Computed values

V5Cr (Cmmm), Mn substituting for V (site 2 of 3), 5% Mn
functional: hybrid DFT (HSE06)
electronic density of states near the Fermi level (within about 0.4 eV): 0.769 states/eV per atom

MoPt2Si3 (Pmc21)
functional: DFT (PBEsol)
electronic density of states near the Fermi level (within about 0.4 eV): 0.213 states/eV per atom

rhombohedral Sb3Te2 (R-3m)
functional: SOGGA
electronic density of states near the Fermi level (within about 0.4 eV): 0.518 states/eV per atom

B20 NiSi (P213), In substituting for Ni, 1 in 16
functional: DFT (PBEsol)
electronic density of states near the Fermi level (within about 0.4 eV): 0.357 states/eV per atom

NbMo3Se6Te2 (P3m1), neutral Se interstitial, 36-atom cell
functional: r2SCAN+rVV10
electronic density of states near the Fermi level (within about 0.4 eV): 0.250 states/eV per atom

orthorhombic lanthanum palladium silicide LaPdSi2 (Cmcm)
functional: rev-vdW-DF2
electronic density of states near the Fermi level (within about 0.4 eV): 0.391 states/eV per atom

orthorhombic calcium platinum palladium silicide Ca2Pt3PdSi4 (C222), antimony dopant on a silicon site (site 2 of 3), 1 in 12
functional: DFT (r2SCAN)
electronic density of states near the Fermi level (within about 0.4 eV): 0.407 states/eV per atom

Zr2Zn3Al3 (Pmmm), Sc substituting for Zr, 1 in 8
functional: DFT (r2SCAN)
electronic density of states near the Fermi level (within about 0.4 eV): 0.277 states/eV per atom

cubic intermetallic Cr3Co (Pm-3n)
functional: r2SCAN-L
electronic density of states near the Fermi level (within about 0.4 eV): 1.137 states/eV per atom
spin polarization near E_F: -0.68 %
max. atomic spin moment m_s: 1.090 μB

6R-tantalum(IV) sulfide (R3m), carbon dopant on a sulfur site (site 3 of 4), 1 in 16
functional: HSE06+D3(BJ)
electronic density of states near the Fermi level (within about 0.4 eV): 0.319 states/eV per atom

Ti12PtIn3 (P4/mmm), neutral Ti vacancy (site 4 of 5), 32-atom cell
functional: HISS
electronic density of states near the Fermi level (within about 0.4 eV): 0.786 states/eV per atom

orthorhombic barium arsenide Ba2As (Pnma), germanium dopant on an arsenic site, 1 in 8
functional: r2SCAN+SOC
electronic density of states near the Fermi level (within about 0.4 eV): 0.686 states/eV per atom

cubic Cu3Se2Cl2 (I2_13)
functional: DFT (r2SCAN)
electronic density of states near the Fermi level (within about 0.4 eV): 0.848 states/eV per atom

trigonal hafnium titanium vanadium sulfide Hf2TiV2S10 (P-3m1)
functional: vdW-DF-C09
electronic density of states near the Fermi level (within about 0.4 eV): 0.378 states/eV per atom
spin polarization near E_F: 63.28 %
max. atomic spin moment m_s: 1.171 μB

cubic intermetallic Mn2CoSn (F-43m), nickel dopant on a manganese site (next to 4 Co and 4 Mn), 1 in 16
functional: DFT (PBEsol)
remark: doubtful: the cells may be in different spin or electronic states, so their differences needn't come from the stated change
electronic density of states near the Fermi level (within about 0.4 eV): 0.964 states/eV per atom
spin polarization near E_F: 22.11 %
total spin magnetic moment of the cell: 23.5 μB
max. atomic spin moment m_s: 3.008 μB

Au4Cu (C2/m), neutral Au-on-Cu antisite, 30-atom cell
functional: hybrid DFT (HSE06)
electronic density of states near the Fermi level (within about 0.4 eV): 0.231 states/eV per atom

tetragonal intermetallic Ca2Au3Ga4Al (P-4m2), neutral gallium vacancy (site 1 of 3), 30-atom cell
functional: BEEF-vdW
electronic density of states near the Fermi level (within about 0.4 eV): 0.420 states/eV per atom

monoclinic intermetallic Au4Ag (C2/m)
functional: BEEF-vdW
electronic density of states near the Fermi level (within about 0.4 eV): 0.268 states/eV per atom

hexagonal hafnium nickel silicide HfNi6Si4 (P-6m2)
functional: DFT (r2SCAN)
remark: doubtful: the average over energy may be far from the value at the Fermi level itself, and can even change the other way
electronic density of states near the Fermi level (within about 0.4 eV): 0.454 states/eV per atom

cubic potassium titanium ruthenium oxide K2TiRuO6 (Fm-3m), neutral boron interstitial, 40-atom cell
functional: HSE12s
electronic density of states near the Fermi level (within about 0.4 eV): 0.259 states/eV per atom

Ba2NiP (R3m), neutral Ba vacancy (site 2 of 2), 28-atom cell
functional: BEEF-vdW
electronic density of states near the Fermi level (within about 0.4 eV): 0.654 states/eV per atom

La5Ag2Zn (I4/mcm)
functional: vdW-DF3-opt1
electronic density of states near the Fermi level (within about 0.4 eV): 1.198 states/eV per atom

monoclinic intermetallic CoPdNi2 (Cm), neutral nickel on the cobalt site, 36-atom cell
functional: r2SCAN+rVV10
electronic density of states near the Fermi level (within about 0.4 eV): 1.080 states/eV per atom
spin polarization near E_F: -68.17 %
total spin magnetic moment of the cell: 32.46 μB
max. atomic spin moment m_s: 2.099 μB

trigonal intermetallic Au2Cu4Sn5Bi (P3m1)
functional: HISS
electronic density of states near the Fermi level (within about 0.4 eV): 0.300 states/eV per atom

WCrFe (Imma), Nb substituting for W, 1 in 12
functional: SOGGA
electronic density of states near the Fermi level (within about 0.4 eV): 1.214 states/eV per atom

monoclinic hafnium tantalum niobium carbide HfTa2Nb2C5 (C2/m), germanium dopant on a carbon site (next to 1 Hf, 2 Nb and 3 Ta), 1 in 15
functional: optPBE-vdW
electronic density of states near the Fermi level (within about 0.4 eV): 0.335 states/eV per atom

cubic manganese cobalt germanide MnCo2Ge (Fm-3m)
functional: AM05
electronic density of states near the Fermi level (within about 0.4 eV): 0.454 states/eV per atom
spin polarization near E_F: 49.48 %
max. atomic spin moment m_s: 2.924 μB
experiment: ordered moment 3.25 μB (for Mn, XMCD)

Pt4CuSe8 (R-3m), S substituting for Se (3-fold site), 1 in 16
functional: DFT (PBEsol)
electronic density of states near the Fermi level (within about 0.4 eV): 0.260 states/eV per atom

trigonal SnSiGe2 (P3m1), bismuth dopant on a tin site (next to 4 Ge), 12.5% Bi
functional: revTPSS
electronic density of states near the Fermi level (within about 0.4 eV): 0.176 states/eV per atom

MgYAlGe2 (P3m1)
functional: DFT (r2SCAN)
electronic density of states near the Fermi level (within about 0.4 eV): 0.132 states/eV per atom

orthorhombic calcium molybdenum oxide CaMo2O4 (Cmcm), neutral calcium vacancy, 42-atom cell
functional: DFT (r2SCAN)
electronic density of states near the Fermi level (within about 0.4 eV): 0.277 states/eV per atom

RuB2 (Pmmn), Si substituting for Ru, 25% Si
functional: vdW-DF
electronic density of states near the Fermi level (within about 0.4 eV): 0.337 states/eV per atom